DFT results

## Y2Pt2Cu (space group Immm, no. 71)
optB88-vdW results
remark: doubtful: the average over energy may be far from the value at the Fermi level itself, and can even change the other way
D(E) averaged from about 0.2 eV below to about 0.2 eV above EF: 0.572 states/eV per atom

## WCrN (space group P4/nmm, no. 129)
OFR2 results
D(E) averaged from about 0.2 eV below to about 0.2 eV above EF: 0.454 states/eV per atom

## CaLaPdZn2 (space group Imm2), -1.2% biaxial strain in the (100) plane
r²SCAN results
D(E) averaged from about 0.2 eV below to about 0.2 eV above EF: 0.641 states/eV per atom
E_strained − E_unstrained: 2.162 meV atom⁻¹
average in-plane normal stress (+ tensile, − compressive): -1.340 GPa

## Hf4CN3 (space group Cmmm, no. 65)
TPSS results
D(E) averaged from about 0.2 eV below to about 0.2 eV above EF: 0.251 states/eV per atom

## Ta2MoIr (space group P4/mmm, no. 123)
BEEF-vdW results
D(E) averaged from about 0.2 eV below to about 0.2 eV above EF: 0.635 states/eV per atom
Fermi velocity averaged over the Fermi surface: 4.586 10⁵ m/s

## ordered Hf1.5Zr0.5Sn (space group P-4m2, no. 115), -1.5% biaxial strain in the (001) plane
r²SCAN results
D(E) averaged from about 0.2 eV below to about 0.2 eV above EF: 0.634 states/eV per atom
E_strained − E_unstrained: 4.981 meV atom⁻¹
average in-plane normal stress (+ tensile, − compressive): -2.392 GPa

## Sc4SiGeS2 (space group I-4m2, no. 119), on the lattice of Y4SiGeS2
HSEsol results
D(E) averaged from about 0.2 eV below to about 0.2 eV above EF: 0.077 states/eV per atom

## TiSnS2Se2 (space group Pm, no. 6), at 2 GPa
rVV10 results
D(E) averaged from about 0.2 eV below to about 0.2 eV above EF: 0.283 states/eV per atom

## La4Ag3Zn (space group P4/mmm, no. 123), at 4 GPa
rev-vdW-DF2 results
D(E) averaged from about 0.2 eV below to about 0.2 eV above EF: 1.013 states/eV per atom

## Ti2Co (space group I4/mcm, no. 140)
r²SCAN results
D(E) averaged from about 0.2 eV below to about 0.2 eV above EF: 1.128 states/eV per atom

## SrZn3Al (space group I4mm, no. 107)
HSE06 results
D(E) averaged from about 0.2 eV below to about 0.2 eV above EF: 0.391 states/eV per atom

## Cu2Ag3 (space group Immm)
PBEsol results
D(E) averaged from about 0.2 eV below to about 0.2 eV above EF: 0.262 states/eV per atom
Hill shear modulus: 33.65 GPa
polycrystalline Young's modulus (Hill): 93.12 GPa
VRH Poisson's ratio: 0.384
vL (polycrystal): 4.170 km/s
transverse acoustic velocity vT in polycrystalline form: 1.812 km/s

## HfZrIn (space group P4/nmm)
HISS results
D(E) averaged from about 0.2 eV below to about 0.2 eV above EF: 0.633 states/eV per atom

## VMn2Al (space group Fm-3m, no. 225)
LDA (VWN) results
remark: doubtful
D(E) averaged from about 0.2 eV below to about 0.2 eV above EF: 0.908 states/eV per atom
Fermi velocity averaged over the Fermi surface: 1.746 10⁵ m/s
spin polarization near EF: -88.92 %
max. atomic spin moment ms: 1.542 μB
experiment: ordered moment 1.5 μB (for Mn, give or take 0.3, by neutron diffraction)

## B3GaAs4 (space group P3m1, no. 156), on the lattice of B3GaP4
r²SCAN results
D(E) averaged from about 0.2 eV below to about 0.2 eV above EF: 0.101 states/eV per atom

## Mn2AlB2 MAB phase (space group Cmmm, no. 65), +3% biaxial strain in the (001) plane
HSE06 results
remark: doubtful: it relaxed to a cell whose proportions differ from the given one's by over 8%
D(E) averaged from about 0.2 eV below to about 0.2 eV above EF: 0.236 states/eV per atom
spin polarization near EF: -2.06 %
max. atomic spin moment ms: 3.370 μB
E_strained − E_unstrained: -247.6 meV atom⁻¹
average in-plane normal stress (+ tensile, − compressive): 2.284 GPa
experiment: unstrained Mn2AlB2 (Cmmm): ordered moment 0.71 μB (for Mn, 1.6 K, neutron powder diffraction)